We ran DFT-PBEsol on ZrAu2 (space group I4/mmm, #139) and found that its average DOS within approximately ±0.2 eV of the Fermi level is 0.541 states/eV per atom and its ⟨vF⟩ is 2.481 10⁵ m/s. When the CaYPt2 (1 1 0) surface (space group Fm-3m, #225) (9.7 Å thick film) is calculated with r2SCAN+SOC, the electron work function is 3.1 eV. We ran GAM on a neutral P-on-Al antisite (next to 4 P) in Al5NP4 (space group I-4) (30-atom cell, from the pure elements) and found that its defect formation energy is 2.2 eV. We ran DFT-HSE06 on a slab model of the (100) surface of CaZn2GaSi (thickness ≈ 8 Å, indices referred to the ordered cell, Ba substituted for the outermost Ca) and found that its calculated energy band gap is 0.0 eV. We ran HSE12 on the SrMnTeO6 (11-20) surface (space group P312, #149) (10.2 Å thick film) and found that its electron affinity (EA) is 4.3 eV. When the Ta3W2Ru (1 0 1) surface (space group P4/mmm, #123) (12.1 Å thick film) is calculated with PET-OMat-S (machine-learned potential), the surface energy γ is 3.2 J m-2. We ran DFT-PBEsol on antimony on the silicon site (site 2 of 2) in HfSiC2 (space group P6_3mc, #186) (substitution level 1/12) (remark: doubtful) and found that its net spin magnetisation per cell is 0.123 μB and its highest spin moment of any atom is 0.010 μB. We ran DFT-HSE06 on the (100) surface of GeSi2 (space group P21/m) (11.0 Å film, hydrogen-capped) and found that its calculated energy band gap is 1.8 eV. We ran DFT-HSE06 on titanium on the zirconium site (site 2 of 2) in LaZr4Se8 (space group R-3m, #166) (substitution level 1/16) (remark: doubtful: it includes the strain energy of another functional's geometry) and found that its ΔE_sub is 0.9 eV. When the (010) surface of Ti3Ru (space group Immm) (6.7 Å film) is calculated with DFT-PBEsol, the average DOS within approximately ±0.2 eV of the Fermi level is 1.436 states/eV per atom. We ran r2SCAN+D4 on the (10-10) surface of AlSiO3 (space group P-31m) (16.4 Å film) and found that its electron affinity (EA) is 1.7 eV. When a germanium substitutional in hexagonal close-packed Al (with 1.39% germanium) is calculated with MS-B86bl (remark: doubtful), the average DOS within approximately ±0.4 eV of the Fermi level is 0.472 states/eV per atom. We ran DFT-r2SCAN on the La3Y2Au3 (0 1 0) surface (space group Immm, #71) (8.0 Å thick film) and found that its mean nearest-neighbour distance is 3.079 angstrom, its slab thickness between the outermost nuclei is 5.743 angstrom and its smallest interatomic separation is 2.968 angstrom. We ran PBEsol+D3 on a neutral interstitial fluorine atom in GaB4P5 (space group Imm2, #44) (30-atom cell, chemical potentials of the pure elements) (remark: doubtful: it includes the strain energy of another functional's geometry) and found that its defect formation energy is 0.4 eV. When SrP3 (space group C2/m, #12) is calculated with DFT-PBEsol, the formation energy is -0.7 eV/atom. When Cs2PdHgCl6 (space group I4/mmm, #139) is calculated with DFT-HSE06, the unit-cell parameter a is 7.583 angstrom, the c lattice constant is 11.08 angstrom, the D_calc is 4.093 g cm⁻³, the mean nearest-neighbour distance is 2.616 angstrom and the smallest interatomic separation is 2.314 angstrom. In the lab, it shows a = 7.432, c = 10.874 Å (diffraction). When the (001) surface of Nb5Se4 (space group I4/m) (3.4 Å film) is calculated with DFT-r2SCAN, the average DOS within approximately ±0.2 eV of the Fermi level is 0.637 states/eV per atom. We ran r2SCAN+rVV10 on the FeIn2Se4 (1 0 1) surface (space group I-42m, #121) (15.4 Å thick film) and found that its ionization potential (IP) is 5.2 eV. When antimony on the tellurium site in ordered CuAlS1.5Te0.5 (space group C2, #5) (substitution level 1/4) is calculated with DFT-PBEsol (remark: doubtful), the net spin magnetisation per cell is 0.105 μB and the highest spin moment of any atom is 0.020 μB. When Ga substituting for In (site 3 of 5) in In5Al2P7 (space group P1) (1 in 10) is calculated with DFT (LDA), the calculated widest band gap in the vicinity of the Fermi level is 1.225 eV and the calculated electronic gap between occupied and empty levels is 1.225 eV. When molybdenum on the tantalum site (site 2 of 4) in ordered Ta0.5Nb0.5As0.125P0.875 (space group Cm, #8) (substitution level 1/8) is calculated with DFT-HSE06, the ΔE_sub is 0.9 eV. We ran DFT-PBEsol on Zn substituting for Ga in In2Ga2AlSb5 (space group I-4m2) (1 in 6) and found that its calculated electronic gap between occupied and empty levels is 0.000 eV. When a neutral silicon-on-cobalt antisite in Co4NiSi5 (space group P4/m, #83) (30-atom cell, chemical potentials of the pure elements) is calculated with DFT-r2SCAN (remark: doubtful: the run may have ended in a false, metastable or unconverged electronic or spin state), the defect formation energy is 3.4 eV. We ran DFT-r2SCAN on the (100) surface of SrFeCoSi2 (space group I-4m2) (7.9 Å film) and found that its net spin moment is 0.6 μB/atom. We ran DFT-r2SCAN on NbPdGe (space group P-62m, #189) and found that its unit-cell parameter a is 6.558 angstrom and its c lattice constant is 3.837 angstrom. We ran DFT-r2SCAN on zinc on the magnesium site (13-fold site) in Mg4CuIn (space group C2/c, #15) (substitution level 1/16) and found that its ΔE_sub is 0.4 eV. We ran DFT-HSE06 on a sheet of Ge2S3Se (remark: doubtful: it includes the strain energy of another functional's geometry) and found that its formation energy is -0.2 eV/atom. When Hg substituting for In in Y5Ag2In (space group I4/mcm) (1 in 4) is calculated with DFT-HSE06, the average DOS within approximately ±0.4 eV of the Fermi level is 0.928 states/eV per atom. When Co substituting for Al (site 1 of 3) in Cu3GaAl2Se6 (space group C2) (1 in 8) is calculated with vdW-DF-C09 (remark: doubtful: it includes the strain energy of another functional's geometry), the ΔE_sub is 2.5 eV. When LaRh4Ge2 (space group P4_2/mnm, #136) is calculated with DFT-r2SCAN, the average volume per atom is 17 Å^3/atom. We ran DFT-r2SCAN on a neutral niobium monovacancy (8-fold site) in hexagonal Nb5Ge3 (Ge-rich limit, 32-atom supercell) and found that its defect formation energy is 0.7 eV. When zinc on the aluminum site (site 2 of 2) in KAlS2 (space group C2, #5) (substitution level 1/8) is calculated with DFT (LDA), the net spin magnetisation per cell is 0.951 μB and the highest spin moment of any atom is 0.154 μB.